First-principles data

purple plague (AuAl2) (space group Fm-3m), -1.5% biaxial strain in the (111) plane by PET-OMat-S (machine-learned potential) => softest optical mode frequency at q = 0 (negative if unstable) 212.4 cm⁻¹
AuPd (space group I41/amd, No. 141), lattice parameters set to AuCu values by HSE06 hybrid DFT => theoretical band gap 0.00 eV
KAuI2 (space group C2/m), on the lattice of TlAuI2 by GGA-PBEsol => softest optical mode frequency at q = 0 (negative if unstable) 36.03 cm⁻¹, ε∞ (isotropic average) 4.085, polarization-averaged long-wavelength refractive index 2.021
LuAgSeTe (space group R-3m) by DFT-LDA (remark: doubtful: it includes the strain energy of another functional's geometry) => E_f -0.92 eV/atom
BeS4Zn3 (space group P-43m, No. 215), uniaxial strain ∥ [001]: +1.6% by DFT-LDA => volume 17.4 A^3/atom
IrSn2 (space group P42/mnm, No. 136) by optB86b-vdW => N(E) within ~0.2 eV of EF 0.352 states/eV per atom, total energy with respect to the Fm-3m structure 101.4 meV/atom
GeSi2 (space group P-3m1, No. 164) by r2SCAN meta-GGA => unit cell dimension a 3.895 Å, unit-cell edge length c 9.535 Å, crystallographic density Dx 3.414 g cm⁻³, average nearest-neighbor distance ⟨dNN⟩ 2.369 Å, min. Ge–1NN distance 2.391 Å, largest Ge–ligand distance in the first coordination shell 2.406 Å
Fr2WOCl5 (space group I4mm), at 8 GPa by r2SCAN meta-GGA => volume 23.7 A^3/atom
ordered MgS0.75Te0.25 (space group R3m, No. 160) by PET-OMAD-S (machine-learned potential) (remark: without LO-TO splitting) => maximum zone-center phonon frequency (no LO-TO splitting) 374 cm⁻¹
C2Mo3N3Ta2 (space group P-6m2, No. 187) by HSE06 hybrid DFT => E_f -0.51 eV/atom
Pt5Ru (space group Cmmm, No. 65) by r2SCAN meta-GGA => crystallographic density Dx 19.88 g cm⁻³, average nearest-neighbor distance ⟨dNN⟩ 2.742 Å, unit cell dimension a 3.896 Å, b-axis lattice constant 11.81 Å, unit-cell edge length c 3.909 Å, mean Pt-site bond distance (CN = 12) 2.771 Å
FeRu3Pt4 (space group I4/mmm) by HSE06 hybrid DFT (remark: not the ground state; doubtful: a missing or small moment may come from starting with too little spin, or none) => alloy formation enthalpy from the P4/mmm parent compounds FePt and RuPt -81.94 meV/atom
Br2Li4NNa (space group R-3m, No. 166) by MS-B86bl => E_f -0.92 eV/atom
Mg3MnY2 (space group P4/mmm, No. 123) by r2SCAN meta-GGA (remark: doubtful: it relaxed to a cell whose proportions differ from the given one's by over 8%) => magnetization M 0.60 Bohr magnetons per atom
Ga3InP3Sb (space group P3m1, No. 156), +1.6% biaxial strain in (11-20), no Poisson relaxation by HSE06 hybrid DFT => theoretical band gap 0.25 eV
Al2CaO4 (space group P21/m, No. 11), biaxial ε∥ = +0.8%, (001) plane by SevenNet-0 (machine-learned potential) => volume 10.8 A^3/atom [expt.: unstrained Al2CaO4 (P21/c): volume = 12.76 Å³/atom (diffraction)]